Simulation summary

Li$_4$C$_{24}$O$_{15}$N$_4$H$_{24}$Te (space group P1) | r2SCAN+D4 | atomic volume 9.9 Å³/atom
CuMg(SO$_4$)F (space group P$\bar{1}$) | r²SCAN | D$_{calc}$ 3.59 g/cm^3 | decomposition energy (negative if stable) 83 meV per atom | E$_{coh}$ 4.50 eV per atom
Na2SrAl2SiO4(PO4)2 (space group I41/acd) | r²SCAN | D$_{calc}$ 3.77 g/cm^3 | decomposition energy (negative if stable) 72 meV per atom | E$_{coh}$ 5.68 eV per atom
Sr$_{24}$WSi$_7$O$_8$ (space group Pm) | HSE | computed E$_{gap}$ 0.73 eV
ThVN$_2$ (space group Pnma) | r²SCAN | D$_{calc}$ 9.87 g/cm^3 | decomposition energy (negative if stable) 86 meV per atom | E$_{coh}$ 6.56 eV per atom | D(E$_F$) 0.08 per eV per atom
(013)-oriented HfNiAl surface (space group Imma), no spin | r²SCAN | specific surface energy 2.19 J m-2
RbTcO4 (space group Pbcn), (010) surface | r2SCAN+rVV10 | specific surface energy 0.19 J m-2
ordered Hg$_{0.5}$Zn$_{0.5}$Te (space group I$\bar{4}$2d) | r2SCAN+rVV10 | atomic volume 31.1 Å³/atom
Ba$_3$Ca$_4$Ge$_{13}$ (space group P2$_1$/m) | r²SCAN | formation energy from the elements -0.56 eV per atom
Ni2Si (space group P-62m) | r²SCAN | atomic volume 10.7 Å³/atom; vs experiment: Ni2Si (P63/mmc): volume 10.22 Å³/atom (diffraction)
SrBe$_3$O$_4$ (space group P$\bar{6}$2c) | G0W0@r2SCAN | minimum direct band gap E$_g$ (G0W0 on r2SCAN) 6.78 eV | smallest vertical gap minus band gap by single-shot GW on r2SCAN orbitals 0.00 eV
Ga$_2$ZrSe$_4$ (space group P$\bar{6}$m2) | HSE | atomic volume 26.8 Å³/atom
tetragonal WSi2 (space group I4/mmm), dilute Ge solute | r²SCAN | solution energy of Ge on the Si site 0.35 eV | solution energy of Ge on the Si site at saturation 0.35 eV | volume change per Ge atom substituting for Si 2.5 Å^3
(10$\bar{1}$0)-oriented CeNi$_3$ surface (space group P6$_3$/mmc), no spin | r2SCAN+rVV10 | work function φ 3.05 eV
Bi2O3 (space group P42/n) | G0W0 with spin-orbit coupling | computed E$_{gap}$ 2.54 eV; vs experiment: Bi2O3 (phase not stated): band gap 2.8 eV (n-type)
(001)-oriented CuMg$_2$N$_2$ surface (space group I4/mmm) | r2SCAN+rVV10 | work function φ 3.74 eV
hexagonal barium titanate (space group P6$_3$/mmc) | HSE | atomic volume 13.1 Å³/atom; vs experiment: volume 13.21 Å³/atom (296 K, diffraction)
LuUO$_4$ (space group I4$_1$/amd) | HSE | magnetic moment per atom 0.17 Bohr magnetons per atom
Y$_7$AlW$_8$O$_{32}$ (space group P1) | r2SCAN+U | D$_{calc}$ 7.23 g/cm^3
Sn$_2$GeO$_6$ (space group Pbcn) | r²SCAN | compression modulus 219 GPa
BiMgTaO6 (space group P-421m) | r²SCAN | formation energy from the elements -2.24 eV per atom
Tl$_2$S (thallium(I) sulfide) (space group P6$_3$/mmc) | r2SCAN+rVV10 | compression modulus 22 GPa
LiPt$_4$CuZnAl (space group P4/mmm) | GGA-PBEsol | compression modulus 179 GPa
Mg$_{15}$OsBr$_6$Cl$_{26}$ (space group C2/m) | r2SCAN+rVV10 | magnetic moment per atom 0.00 Bohr magnetons per atom
Cs2NiC2 (space group P-3m1) | r2SCAN+rVV10 | magnetic moment per atom 0.00 Bohr magnetons per atom
Mg3Se2S (space group Cc), (13-3) surface | r²SCAN | specific surface energy 0.58 J m-2
(010)-oriented TiMnSi$_2$ surface (space group Pbam) | r²SCAN | specific surface energy 2.07 J m-2
HoBeSi (space group P$\bar{6}$m2) | r²SCAN | D$_{calc}$ 6.50 g/cm^3 | decomposition energy (negative if stable) -54 meV per atom | D(E$_F$) 0.37 per eV per atom
Co$_2$AlB$_2$ (space group Cmmm), elements: metals | r²SCAN | lowest antisite pair formation energy 1.94 eV
(107)-oriented Ti$_2$Au surface (space group I4/mmm) | r²SCAN | specific surface energy 1.93 J m-2
NbO$_2$ (niobium dioxide) (space group P2$_1$/c) | r²SCAN | computed E$_{gap}$ 0.00 eV; vs experiment: NbO2 (I41/a): band gap 0.88 eV
Co$_{32}$Si$_{15}$B (space group Cm) | r²SCAN | magnetic moment per atom 0.54 Bohr magnetons per atom